When CsFeO2 (#92) is calculated with r²SCAN, the highest magnetic moment on any atom is 3.48 μB, the saturation magnetic polarisation Js is 0.00 T and the energetic preference for ferromagnetism over the lowest-lying alternative ordering is -501 meV per magnetic atom. Measurements on CsFeO2 (Pbca) find an ordered moment of 3.9 μB (for Fe, neutron powder diffraction).
We ran r²SCAN on Mg2ReO4 (#44) and found that its highest magnetic moment on any atom is 0.83 μB, its saturation magnetic polarisation Js is 0.00 T and its energetic preference for ferromagnetism over the lowest-lying alternative ordering is -99 meV per magnetic atom.
We ran r2SCAN+rVV10 on FeBrCl (#186) and found that its highest magnetic moment on any atom is 3.51 μB and its saturation magnetic polarisation Js is 0.00 T.
When Hf6CoBe2 (#71) is calculated with r²SCAN, the highest magnetic moment on any atom is 1.04 μB, the saturation magnetic polarisation Js is 0.00 T, the absolute value of the spin polarization at EF is 0.0 % and the energetic preference for ferromagnetism over the lowest-lying alternative ordering is -10 meV per magnetic atom.
We ran r²SCAN on NaMnI4 (Cc) and found that its highest magnetic moment on any atom is 4.01 μB, its saturation magnetic polarisation Js is 0.20 T and its energetic preference for ferromagnetism over the lowest-lying alternative ordering is 5 meV per magnetic atom.
We ran r²SCAN on Sn2TcO6 (P42/mnm) and found that its highest magnetic moment on any atom is 1.75 μB, its saturation magnetic polarisation Js is 0.00 T and its energetic preference for ferromagnetism over the lowest-lying alternative ordering is -11 meV per magnetic atom.
We ran r²SCAN on MnCoGe (#46) and found that its highest magnetic moment on any atom is 3.49 μB, its saturation magnetic polarisation Js is 1.31 T, its absolute value of the spin polarization at EF is 4 % and its energetic preference for ferromagnetism over the lowest-lying alternative ordering is 109 meV per magnetic atom. Experiment gives MnCoGe (hexagonal Ni2In-type, P63/mmc) an ordered moment of 2.4 μB (for Mn, NMR). Experiment gives MnCoGe (orthorhombic TiNiSi-type, Pnma) a saturation moment per atom of 1.287 μB (literature measurement).
When LiCoBe4 (F-43m) is calculated with r²SCAN, the highest magnetic moment on any atom is 1.41 μB, the saturation magnetic polarisation Js is 0.00 T, the absolute value of the spin polarization at EF is 0.0 % and the energetic preference for ferromagnetism over the lowest-lying alternative ordering is 0.0 meV per magnetic atom.
We ran r2SCAN+rVV10 on RuClF4 (#12) and found that its highest magnetic moment on any atom is 1.49 μB, its saturation magnetic polarisation Js is 0.00 T and its energetic preference for ferromagnetism over the lowest-lying alternative ordering is -11 meV per magnetic atom.
We ran r²SCAN on CaRuRhP2 (#129) (remark: the magnetic order is undecided) and found that its highest magnetic moment on any atom is 0.31 μB, its saturation magnetic polarisation Js is 0.06 T, its absolute value of the spin polarization at EF is 29 % and its energetic preference for ferromagnetism over the lowest-lying alternative ordering is 0.4 meV per magnetic atom.
When MnNi4RuPt2 (#139) is calculated with r²SCAN, the highest magnetic moment on any atom is 3.85 μB, the saturation magnetic polarisation Js is 1.13 T, the absolute value of the spin polarization at EF is 41 % and the energetic preference for ferromagnetism over the lowest-lying alternative ordering is 48 meV per magnetic atom.
We ran r²SCAN on NaGdCu6O8 (#200) and found that its highest magnetic moment on any atom is 6.86 μB and its saturation magnetic polarisation Js is 0.00 T.
When Fe3Co5B2 (#127) is calculated with r²SCAN, the highest magnetic moment on any atom is 3.19 μB, the saturation magnetic polarisation Js is 1.77 T, the absolute value of the spin polarization at EF is 34 % and the energetic preference for ferromagnetism over the lowest-lying alternative ordering is 148 meV per magnetic atom.
We ran r2SCAN+U on Ni5Mn2O8 (#71) and found that its highest magnetic moment on any atom is 4.17 μB, its saturation magnetic polarisation Js is 0.47 T and its energetic preference for ferromagnetism over the lowest-lying alternative ordering is -85 meV per magnetic atom.
We ran r2SCAN+U on manganic oxide (#15) and found that its highest magnetic moment on any atom is 3.29 μB and its energetic preference for ferromagnetism over the lowest-lying alternative ordering is -14.7 meV per magnetic atom. Experimentally, Mn2O3 (Pbca) has an ordered moment of 3.1 μB (for Mn, 2 K, neutron powder diffraction).
When TiCrAs (P-62m) is calculated with r²SCAN, the highest magnetic moment on any atom is 2.55 μB, the saturation magnetic polarisation Js is 0.55 T, the absolute value of the spin polarization at EF is 51 % and the energetic preference for ferromagnetism over the lowest-lying alternative ordering is 45 meV per magnetic atom.
We ran r²SCAN on V5O4(PO4)2 (#1) and found that its highest magnetic moment on any atom is 1.80 μB, its saturation magnetic polarisation Js is 0.06 T and its energetic preference for ferromagnetism over the lowest-lying alternative ordering is -83 meV per magnetic atom.
When VPdPt (#63) is calculated with r²SCAN, the highest magnetic moment on any atom is 1.25 μB, the saturation magnetic polarisation Js is 0.00 T, the absolute value of the spin polarization at EF is 0.0 % and the energetic preference for ferromagnetism over the lowest-lying alternative ordering is -63 meV per magnetic atom.
We ran r²SCAN on NiTiS3 (#148) and found that its highest magnetic moment on any atom is 1.22 μB, its saturation magnetic polarisation Js is 0.00 T and its energetic preference for ferromagnetism over the lowest-lying alternative ordering is -61 meV per magnetic atom.
We ran r2SCAN+U on RbTiI3 (#62) (remark: the magnetic order is undecided) and found that its highest magnetic moment on any atom is 1.73 μB, its saturation magnetic polarisation Js is 0.11 T and its energetic preference for ferromagnetism over the lowest-lying alternative ordering is 0.0 meV per magnetic atom.
We ran r²SCAN on LaFe2GeP (I4mm) and found that its highest magnetic moment on any atom is 2.43 μB, its saturation magnetic polarisation Js is 0.00 T, its absolute value of the spin polarization at EF is 0.0 % and its energetic preference for ferromagnetism over the lowest-lying alternative ordering is -76 meV per magnetic atom.
We ran r²SCAN on cupric metaphosphate (#122) (remark: the magnetic order is undecided) and found that its highest magnetic moment on any atom is 0.74 μB, its saturation magnetic polarisation Js is 0.10 T and its energetic preference for ferromagnetism over the lowest-lying alternative ordering is 0.0 meV per magnetic atom.
When Gd7Ni2B4C7 (#139) is calculated with r²SCAN, the highest magnetic moment on any atom is 6.97 μB, the saturation magnetic polarisation Js is 2.04 T, the absolute value of the spin polarization at EF is 48 % and the energetic preference for ferromagnetism over the lowest-lying alternative ordering is 2 meV per magnetic atom.
When RbSb (#65) is calculated with r2SCAN+rVV10, the highest magnetic moment on any atom is 0.15 μB, the saturation magnetic polarisation Js is 0.00 T and the absolute value of the spin polarization at EF is 0.0 %.
We ran r²SCAN on Ba2EuTaO6 (#225) and found that its highest magnetic moment on any atom is 5.90 μB, its saturation magnetic polarisation Js is 0.45 T and its energetic preference for ferromagnetism over the lowest-lying alternative ordering is 1 meV per magnetic atom.
We ran r2SCAN+U on LiMn2GaO6 (#146) and found that its highest magnetic moment on any atom is 2.62 μB, its saturation magnetic polarisation Js is 0.75 T and its energetic preference for ferromagnetism over the lowest-lying alternative ordering is 2 meV per magnetic atom.
We ran r2SCAN+U on cubic MnZrF6 (Fm-3m) and found that its highest magnetic moment on any atom is 4.28 μB, its saturation magnetic polarisation Js is 0.00 T and its energetic preference for ferromagnetism over the lowest-lying alternative ordering is -1 meV per magnetic atom.
When CuFe(CN)2 (#160) is calculated with r²SCAN, the highest magnetic moment on any atom is 2.82 μB, the saturation magnetic polarisation Js is 0.44 T, the absolute value of the spin polarization at EF is 100 % and the energetic preference for ferromagnetism over the lowest-lying alternative ordering is 20 meV per magnetic atom.
When YFeN2 (Pnma) is calculated with r²SCAN, the highest magnetic moment on any atom is 3.08 μB, the saturation magnetic polarisation Js is 0.00 T and the energetic preference for ferromagnetism over the lowest-lying alternative ordering is -352 meV per magnetic atom.
We ran r²SCAN on KMnRhS3 (#160) and found that its highest magnetic moment on any atom is 4.03 μB, its saturation magnetic polarisation Js is 0.00 T and its energetic preference for ferromagnetism over the lowest-lying alternative ordering is -160.7 meV per magnetic atom.
When CrV2O6 (P42nm) is calculated with r2SCAN+U, the highest magnetic moment on any atom is 2.29 μB, the saturation magnetic polarisation Js is 0.53 T and the energetic preference for ferromagnetism over the lowest-lying alternative ordering is 5 meV per magnetic atom.
We ran r²SCAN on ytterbium pyrosilicate (#12) and found that its highest magnetic moment on any atom is 0.95 μB.